Calculated properties

DFT (PBEsol) gives MgBeZnTe$_{3}$ (magnesium beryllium zinc telluride) (P3m1, trigonal) a calculated widest gap near the Fermi level of 1.836 eV and a calculated gap between filled and empty levels of 1.836 eV.

hybrid DFT (HSE06) gives L12 Fe$_{3}$Ga a volume of 13.0 Å³/atom. When it is measured, the volume is 12.45 Å³/atom (diffraction).

hybrid DFT (HSE06) predicts that marcasite-type nickel diselenide has a density of states within about 0.2 eV of the Fermi level of 0.395 states/eV per atom.

hybrid DFT (HSE06) gives hafnium incorporated on the cobalt sublattice in FeSi-type cobalt monosilicide (Hf doping level: 6.25%) a calculated gap between filled and empty levels of 0.000 eV.

TM predicts that gallium incorporated on the silicon sublattice in Fe$_{5}$Al$_{2}$Si (iron aluminum silicide) (Fmmm, orthorhombic) (1 out of 4) (remark: doubtful: it includes the strain energy of another functional's geometry) has a substitution energy of 1.47 eV.

MGGAC gives the (10-10) facet of BaCu$_{2}$Si (barium copper silicide) (P6$_{3}$/mmc, hexagonal) (thickness t = 3.6 Å) a work function of 2.90 eV.

r2SCAN+D3(BJ) predicts that In7GaSe8 (R3m) has a mean electron effective mass of 0.12 m_e.

DFT (r2SCAN) gives Pd$_{3}$Bi$_{2}$MnO$_{8}$ (palladium bismuth manganese oxide) (P-1, triclinic) a lattice constant a of 5.642 Å, a lattice constant b of 5.918 Å and a lattice constant c of 6.495 Å.

rev-vdW-DF2 predicts that Hg substituting for Al (5-fold site) in Ti2CoCu3Al2 (Pm) (1 in 8) (remark: doubtful: it includes the strain energy of another functional's geometry) has a substitution energy of 1.24 eV.

r2SCAN+D3(BJ) gives a neutral copper-on-antimony antisite defect in AgCuSbS$_{4}$ (Imma, orthorhombic) (28-atom supercell) a density of states within about 0.4 eV of the Fermi level of 0.463 states/eV per atom.

DFT (r2SCAN) predicts that the (110) facet of Nb$_{4}$Mn$_{5}$Al intermetallic (P4/mmm, tetragonal) (thickness t = 8.6 Å) has a density of states within about 0.2 eV of the Fermi level of 0.727 states/eV per atom, a spin polarisation near the Fermi level of -33.82 % and a largest spin moment on one atom of 2.878 μB.

r2SCAN+D3(BJ) gives chalcopyrite CuInSe2 (I-42d) a calculated gap between filled and empty levels of 0.032 eV.

DFT (r2SCAN) gives silicon incorporated on the arsenic sublattice in a sheet of GeAsSe (1 out of 12) (remark: doubtful) a substitution energy of 1.37 eV.

optPBE-vdW predicts that La$_{2}$Pt$_{3}$HgSn$_{4}$ intermetallic (P-4m2, tetragonal) has a density of states within about 0.4 eV of the Fermi level of 0.444 states/eV per atom.

HISS gives the (100) facet of YScInN$_{3}$ (yttrium scandium indium nitride) (P4/nmm, tetragonal) (thickness t = 9.9 Å) a calculated smallest direct gap of 1.899 eV.

DFT (PBEsol) predicts that Ta$_{3}$Al$_{2}$C (tantalum aluminum carbide) (P4$_{1}$32, cubic) has a formation energy of -0.49 eV/atom.

SevenNet-l3i5+D3(BJ) (machine-learned potential) predicts that Sr2CuSb (I4/mmm) has a shear modulus (Hill average) of 13.98 GPa, a Young's modulus (Hill average) of 37.63 GPa, an elastic constant C11 of 60.91 GPa, an elastic constant C12 of 27.76 GPa, an elastic constant C13 of 33.47 GPa and an elastic constant C33 of 55.15 GPa.

DFT (r2SCAN) predicts that gold incorporated on the platinum sublattice in HfRhPtZn intermetallic (I-4m2, tetragonal) (1 out of 8) has a density of states within about 0.4 eV of the Fermi level of 0.304 states/eV per atom.

HSE12 predicts that the (100) facet of HgTlCl (mercury thallium chloride) (P4/nmm, tetragonal) (thickness t = 6.5 Å) has an electron affinity of 3.19 eV.

DFT (r2SCAN) gives the (100) facet of Sr$_{2}$ZnPAs (P2$_{1}$/m, monoclinic) (thickness t = 14.1 Å) an electron affinity of 2.29 eV.

r2SCAN+rVV10 gives Ta$_{2}$Se$_{8}$ICl (P1, triclinic) a density of states within about 0.4 eV of the Fermi level of 0.380 states/eV per atom.

HISS gives W substituting for Al in YAlO3 (Pnma) (1 in 8) (remark: doubtful) a calculated widest gap near the Fermi level of 3.644 eV.

r2SCAN+D3(BJ) gives a sheet of NiO2 (R-3m) (2 layers) an electron affinity of 7.02 eV.

DFT (PBEsol) predicts that ordered Mg$_{0.75}$Hg$_{0.25}$Se (Cm, monoclinic) has a calculated band gap of 0.70 eV.